[HSE12] Ga5PSb4 (space group Imm2), (100) surface, 8.5 Å film: IP = 5.19 eV
[GGA-PBEsol] stannite Ag2CdGeSe4 (space group #121), (100)-oriented surface, 5.9 Å thick film: IP = 5.53 eV
[LDA] CaO2 (calcium peroxide), (001) surface slab, t ≈ 14 Å, outermost Ca atoms replaced with Ba: IP = 1.47 eV
[r2SCAN+SOC] Ga3NAsSb (space group #8), (010)-oriented surface, 7.6 Å thick film: IP = 5.14 eV
[LDA] Cs3F2Cl (space group #164), (10-10)-oriented surface, 11.4 Å thick film: IP = 5.59 eV
[GGA-PBEsol] SnO2 (stannic oxide) (space group #62), (100)-oriented surface, 9.2 Å thick film: IP = 7.05 eV [experiment: SnO2 (rutile, P42/mnm): ionisation energy 8.5 eV]
[LDA+U] Ge2AlTaO6, nanosheet: IP = 6.05 eV
[HSE] Ag2CdSiS3Se (space group #8), (010)-oriented surface, 11.7 Å thick film: IP = 6.49 eV
[HSE] FeIn2S4 (iron thioindate) (space group #121), (101)-oriented surface, 14.8 Å thick film: IP = 6.30 eV
[r2SCAN+D3(BJ)] Pt2S3Se, sheet (remark: doubtful): IP = 6.60 eV
[r²SCAN] CdInSbS (space group #160), (11-20)-oriented surface, 4.4 Å thick film: IP = 5.56 eV
[HSE12s] Si2Se, neutral Si-site vacancy (next to 4 Si) in a sheet, 24 atoms per supercell (remark: doubtful): IP = 5.57 eV